Computed values

Crystal & Symmetry & Case & Functional & Remark & Result & expt. \\
\hline
CuFeO$_{2}$ & No. 194 & up-up-down-down antiferromagnetic order & DFT (r2SCAN) & doubtful: it relaxed to a cell whose proportions differ from the given one's by over 8% & highest spin magnetic moment among all atomic sites 4.064 Bohr magnetons; ΔE vs. the FM-start solution -6.566 meV per Fe atom & CuFeO2 (R-3m): ordered moment 4.4 μB (for Fe, by neutron diffraction) \\
CsNaPo & No. 129 & - & DFT (r2SCAN) & - & volume 43.3 Å3/atom & - \\
HgZn5S4Te2 & R3 & - & r2SCAN-L & - & volume 23.5 Å3/atom & - \\
PoBiBr & No. 156 & - & CAM-B3LYP & - & calculated E$_{g}$ 3.27 eV & - \\
CaCrS2 & P4/nmm & - & DFT (r2SCAN) & - & near-Fermi-level density of states (DOS, window half-width ≈ 0.2 eV) 0.127 states/eV per atom; spin polarisation near the Fermi level 95.04 %; highest spin magnetic moment among all atomic sites 3.613 Bohr magnetons & - \\
GaSBr & No. 38 & - & SevenNet-0+D3(BJ) (machine-learned potential) & doubtful: it relaxed to a cell whose proportions differ from the given one's by over 8%; without LO-TO splitting & highest Γ-point phonon frequency 370 cm-1 & - \\
PbMn$_{2}$Cl$_{6}$ & No. 162 & - & DFT (PBEsol) & without LO-TO splitting & highest Γ-point phonon frequency 255 cm-1 & - \\
BaAg2TiTeS2Se & P1 & - & MS1 & - & volume 28.1 Å3/atom & - \\
Mn$_{2}$CuSnS$_{4}$ & No. 121 & - & MACE-MPA-0 (machine-learned potential) & - & bulk modulus B 48 GPa & - \\
La$_{2}$YO$_{2}$ & No. 139 & - & HSEsol+SOC & - & volume 28.6 Å3/atom & - \\
fcc Ar & - & 4 GPa & MS1 & - & electron band mass 0.49 mₑ & Ar (solid, Fm-3m) at ambient pressure: electron mass 0.5 m_e (from Wannier series of Xe impurity, impurity exciton spectra) \\
HfZr2S3Se3 & R3 & -0.5% uniaxial strain along [11-20] & rev-vdW-DF2 & - & volume 23.6 Å3/atom & - \\